| Crystal | Symmetry | Case | Theory | Remark | Result | experimental value |
|---|---|---|---|---|---|---|
| GaBP2 | R3m, no. 160 | - | DFT-PBE | - | effective mass of electrons 0.33 m_e | - |
| Ag2LiCl2Br | P3m1 | +1.5% biaxial strain in the (0001) plane | DFT-PBEsol | doubtful | hole effective mass (harmonic mean over directions) 0.781 m_e | - |
| W3HfO8 | P2/m | - | DFT-PBE | - | formation enthalpy -2.12 eV per atom | - |
| simple cubic As | - | - | DFT-r2SCAN | - | calculated energy band gap 0.00 eV | As (amorphous): band gap = 1.18 eV (300 K) |
| ZnSnSeTe | R3m | - | DFT (LDA) | doubtful: it includes the strain energy of another functional's geometry | formation enthalpy -0.20 eV per atom | - |
| CuAu-ordered GaAlAs2 | P-4m2 | - | DFT-PBE | - | average volume per atom 23.7 Å³/atom | - |
| LuMgKN2 | P-4m2, no. 115 | at 3 GPa | WC | - | hole effective mass (harmonic mean over directions) 1.925 m_e | - |
| WC-type MoN | P-6m2, no. 187 | - | DFT-PBE | - | average DOS within approximately ±0.2 eV of the Fermi level 0.565 states/eV per atom; avg. Fermi velocity v_F 6.068 10⁵ m/s; energy difference ΔE with respect to the P63mc phase 95.60 meV atom⁻¹ | - |
| Zn5STe4 | R3m, no. 160 | - | DFT-HSE06 | - | calculated direct gap E_g,dir 1.463 eV | - |
| beta-Si3N4 | - | at 16 GPa | DFT-PBEsol | - | average volume per atom 9.9 Å³/atom | Si3N4 (P63/m) at ambient pressure: volume = 10.42 Å³/atom (diffraction) |
| CdZnO2 | P3m1 | -1% biaxial strain in the (0001) plane | DFT-PBE | - | lattice strain perpendicular to the (0001) planes 0.916 % | - |
| B20 MnSi | P213 | -0.8% uniaxial strain along [111] | DFT-PBE | - | total magnetic moment per atom 0.44 μB per atom | unstrained MnSi (cubic B20, P213): saturation moment per atom = 0.2 μB (single crystal, SQUID magnetometry) |
| Fe3Ag2Co3Ga2 | P4mm | - | DFT-PBE | - | average volume per atom 13.5 Å³/atom | - |
| AlCo2AuO4 | C2/m, no. 12 | - | DFT-r2SCAN | - | calculated energy band gap 0.00 eV | - |
| Na2Be2O3 | P21/c | +1.12% shear strain between [001] and [010] | DFT-PBEsol | - | average nearest-neighbor distance 1.800 Å; minimum first-shell distance around Na 2.190 Å; maximum first-shell bond length around sodium 2.314 Å | - |
| B1 HfN | - | - | CHGNet 0.3.0 (machine-learned potential) | - | bulk modulus 248 GPa | bulk modulus = 306 GPa (rock salt, from single-crystal elastic constants) |
| B2 RhZn | - | - | DFT (LDA) | - | average DOS within approximately ±0.2 eV of the Fermi level 0.778 states/eV per atom; avg. Fermi velocity v_F 4.727 10⁵ m/s; modulus of rigidity (Hill average) 97.24 GPa; Young's modulus (Voigt–Reuss–Hill average) 254.8 GPa; elastic stiffness c11 298.4 GPa; elastic stiffness c12 186.6 GPa | - |
| SnO2 | C2, no. 5 | biaxially strained by +1% in the (001) plane | DFT-PBEsol | - | energy difference ΔE with respect to the unstrained lattice 0.304 meV atom⁻¹; half-trace of the in-plane stress tensor (compression negative) 0.296 GPa | - |
| SnZrSr2O6 | I4/m, no. 87 | biaxially strained by +0.75% in the (001) plane | DFT-PBEsol | doubtful | hole effective mass (harmonic mean over directions) 2.215 m_e | - |
| Ca3GeS | Imma, no. 74 | -4.5% strain along [010], no Poisson relaxation | DFT-PBEsol | - | energy difference ΔE with respect to the unstrained lattice 12.11 meV atom⁻¹; stress along the uniaxial loading direction (positive for tension) -3.344 GPa | - |
| NbCoCu | Imma | +2.4% uniaxial strain along [001], other dimensions held | DFT-PBEsol | - | average nearest-neighbor distance 2.507 Å; minimum first-shell distance around Cu 2.337 Å; maximum first-shell bond length around copper 2.413 Å | - |
| TiAlPbLaO6 | P4/nmm, no. 129 | - | MACE-MPA-0 (machine-learned potential) | - | modulus of rigidity (Hill average) 100.8 GPa; Young's modulus (Voigt–Reuss–Hill average) 255.7 GPa; highest phonon frequency at q = 0 for the cell used in the calculation 794.8 cm-1; energy relative to the F-43m ordering 14.56 meV atom⁻¹; ν_H 0.268; longitudinal wave speed c_L in a polycrystal 6.643 km/s | - |
| SnPbSeTe | P4/mmm, no. 123 | biaxially strained by +3.6% in the (001) plane | RPBE | - | average volume per atom 35.2 Å³/atom | - |
| Mn2Cd4Se3Te3 | Pm, no. 6 | - | DFT-PBE | - | total magnetic moment per atom 0.83 μB per atom | - |
| ReVSe4 | P-6m2, no. 187 | - | DFT (LDA) | doubtful: it includes the strain energy of another functional's geometry | formation enthalpy -0.46 eV per atom | - |
| Fe8CN | Fm-3m | - | DFT-r2SCAN | - | total magnetic moment per atom 2.16 μB per atom | - |
| Al4Ni3Cu | P4/mmm, no. 123 | at the lattice parameters of PtNi3Al4 | DFT-PBEsol | - | average nearest-neighbor distance 2.506 Å; average distance from the Cu site to its 14 nearest neighbors 2.741 Å | - |
| ScInAl2N4 | P4/mmm | - | PET-OMat-S (machine-learned potential) | - | min. optical phonon freq. at Γ (imag. as negative) -132.4 cm-1 | - |
| wurtzite LiBr | P63mc | - | DFT-PBE | - | average volume per atom 25.6 Å³/atom | LiBr (Fm-3m): volume = 20.81 Å³/atom (diffraction) |
| LiIn5Te8 | C2 | - | DFT-r2SCAN | - | hole effective mass (harmonic mean over directions) 0.290 m_e | - |
| NbTiGe2Si2 | C2, no. 5 | - | DFT-PBEsol | - | calculated energy band gap 0.00 eV | - |
| Mo2HfSi2 | I4/mmm, no. 139 | at the lattice parameters of HfNi2Si2 | DFT-r2SCAN | - | average DOS within approximately ±0.2 eV of the Fermi level 0.777 states/eV per atom | - |